compound & space group & case & method & remark & result & expt. \\
\hline
CaLa3Se4 & Cmmm & - & SevenNet-0 (machine-learned potential) & - & bulk modulus 65 GPa & - \\
NaNbO3 & Pm-3m & at 8 GPa & WC & without LO-TO splitting & top optical phonon 592 cm-1 & - \\
Fe$_2$NiB & I$\bar{4}$, #82 & -0.5% [001] uniaxial strain & DFT (PBEsol) & - & net moment 1.0 μB/atom & - \\
PdTe$_2$ (palladium ditelluride) & P$\bar{3}$m1, #164 & under biaxial strain of -3% in the (10$\bar{1}$0) plane & MGGAC & - & density of states within about 0.2 eV of the Fermi level 0.452 states/eV per atom; mean Fermi velocity 6.593 10⁵ m/s & - \\
SmLiO2 & R-3m & - & DFT (PBEsol) & - & density of states within about 0.2 eV of the Fermi level 1.573 states/eV per atom; mean Fermi velocity 0.527 10⁵ m/s; spin polarisation near the Fermi level 100 %; largest spin moment on one atom 5.014 μB & - \\
ZrGa & Cmcm & - & r²SCAN+SOC & - & density of states within about 0.2 eV of the Fermi level 0.550 states/eV per atom; mean Fermi velocity 4.450 10⁵ m/s & - \\
SiH$_3$Br (monobromosilane) & Cmc2$_1$, #36 & - & GLLB-SC & - & mean electron mass 0.78 m_e & - \\
Au$_{6}$CeSi$_{2}$ & #123 & - & DFT (PBEsol) & - & calculated band gap 0.0 eV & - \\
W$_5$Ag$_3$ & Cmm2, #35 & - & r²SCAN+SOC & - & density of states within about 0.2 eV of the Fermi level 0.526 states/eV per atom & - \\
In2Si2S5O & Cm & - & DFT (PBEsol) & - & bulk modulus 64 GPa & - \\
TiWCSi & R3m, #160 & under biaxial strain of -1.2% in the (0001) plane & hybrid DFT (HSE06) & - & density of states within about 0.2 eV of the Fermi level 0.603 states/eV per atom; mean Fermi velocity 4.764 10⁵ m/s & - \\
ZnGa2GeO6 & P4/mmm & - & LAK & - & density of states within about 0.2 eV of the Fermi level 0.251 states/eV per atom & - \\
anatase titanium(IV) oxide & I4$_1$/amd, #141 & -1% [100] uniaxial strain & MACE-MPA-0 (machine-learned potential) & - & volume 12 Å³/atom & unstrained TiO2 (I41/amd): volume = 11.37 Å³/atom (298 K, diffraction) \\
alpha-nickel sulphide & P6$_3$/mmc, #194 & -2.25% (0001) biaxial strain, out-of-plane dimension fixed & DFT (r2SCAN) & - & mean distance to the nearest neighbour 2.325 Å; shortest distance from Ni to its first shell of neighbours 2.325 Å; longest distance from Ni to its first shell of neighbours 2.606 Å & - \\
ordered W$_{0.6}$Mo$_{0.4}$N & Cm, #8 & - & PET-OMat-S (machine-learned potential) & - & bulk modulus 357 GPa & - \\
Ba$_2$CdH$_6$ & I4/mmm, #139 & - & DFT (r2SCAN) & - & mean electron mass 0.47 m_e & - \\